Computed values

BaTe3 [P-421m] by r2SCAN meta-GGA -> volume per atom 36.2 Å3/atom
GeMnPd [P-62m] by DFT-LDA -> volume per atom 13.7 Å3/atom [experiment: volume 15.17 Å³/atom (diffraction)]
AlN2Nb [R-3m] by DFT (PBEsol) -> volume per atom 9.4 Å3/atom
fluorite-type Cl2Sr by SevenNet-l3i5+D3(BJ) (machine-learned potential) -> volume per atom 28.1 Å3/atom [experiment: volume 28.30 Å³/atom (diffraction)]
MnFeIn4O8 [F-43m] by DFT (PBEsol) (remark: not the ground state) -> volume per atom 13.0 Å3/atom
MoNbReS6 [Cm] by PBE+D3(BJ) -> volume per atom 17.5 Å3/atom
Cd2HgS4Zn [Amm2] by Stillinger-Weber (force field) -> volume per atom 23.6 Å3/atom
YTaO4 [Cmmm] by DFT (PBE) -> volume per atom 13.5 Å3/atom [experiment: YTaO4 (P2/c): volume 12.21 Å³/atom (diffraction)]
ReRu [R-3m] by DFT (PBEsol) -> volume per atom 14.0 Å3/atom
Hg4Se3S [P-43m] by AM05 -> volume per atom 29.1 Å3/atom
LaRhGe3 [I4mm] by MACE-MPA-0 (machine-learned potential) -> volume per atom 20.3 Å3/atom
delta′-NbN [P63/mmc] by PET-OMAD-S (machine-learned potential) -> volume per atom 10.4 Å3/atom [experiment: volume 10.55 Å³/atom (diffraction)]